Computed values

r²SCANh predicts that BeCdSi2As4 (I-4) has a static dielectric constant of 11.6.
HSEsol gives wurtzite ZnS (P63mc) a static dielectric constant of 8.0. Experiment gives ZnS (phase not stated) a static permittivity of 8.32 (298 K, eps11, clamped, at 10 kHz).
r²SCAN0 predicts that Ba2YF7 (C2/c) has a static dielectric constant of 11.7.
r2SCAN gives TiGeO4 (I41md) a static dielectric constant of 134.8.
r²SCANh predicts that Cs2SnAs2 (Ibam) has a static dielectric constant of 10.3.
r2SCAN predicts that delta-strontium metasilicate has a static dielectric constant of 8.0. In experiments on SrSiO3 (C2/c), the static permittivity is 7 (approximate value).
r2SCAN predicts that BaCdO2 (Pnma) has a static dielectric constant of 17.4.
r²SCAN+U, with HSE06's ε∞ gives CaLaCrTiO6 (P21) a static dielectric constant of 57.1.
r²SCAN+U, with HSE06's ε∞ gives CdNi2TeO6 (R3) a static dielectric constant of 10.2.
r²SCANh gives Cu2ZnGeSe2S2 (Pmn21) a static dielectric constant of 9.6.
r2SCAN gives Sr2P6O17 (P21) a static dielectric constant of 6.3.
r²SCANh predicts that Ag2Ga2Se3S (C2) has a static dielectric constant of 9.5.
r²SCAN+rVV10 predicts that Ca3CdTe4 (P-43m) has a static dielectric constant of 7.0.
r²SCAN+rVV10, with HSE06's ε∞ gives Zn3MnS4 (I-42m) a static dielectric constant of 8.0.
r2SCAN gives SrCa3O4 (Pm-3m) a static dielectric constant of 18.2.
r²SCANh predicts that Sr3Ge2O7 (P21/c) has a static dielectric constant of 8.8.
r2SCAN predicts that K3GaS3 (P21/c) has a static dielectric constant of 7.4.
r²SCAN+U gives BaMo3O10 (P21/c) a static dielectric constant of 22.5.
r2SCAN predicts that Ba3Hf2O7 (I4/mmm) has a static dielectric constant of 30.1.
r²SCANh predicts that NaMg3(HAsO4)2(AsO4) (C2/c) has a static dielectric constant of 9.9.
HSE06 predicts that Mg2V2O7 (C2/c) has a static dielectric constant of 7.1. Measurements on Mg2V2O7 (P-1) find a static permittivity of 10.5 (polycrystal, microwave dielectric measurement).
r²SCAN0 predicts that MgAl6O10 (Cm) has a static dielectric constant of 8.0. As measured, Mg0.4Al2.4O4 (alloy, spinel, Fd-3m) has a static permittivity of 7.5 (ceramic, microwave frequency).
r²SCAN0 gives lithium hexafluorotitanate (P42/mnm) a static dielectric constant of 8.2.
r2SCAN gives Cu2CdSiSe3S (Cm) a static dielectric constant of 10.7.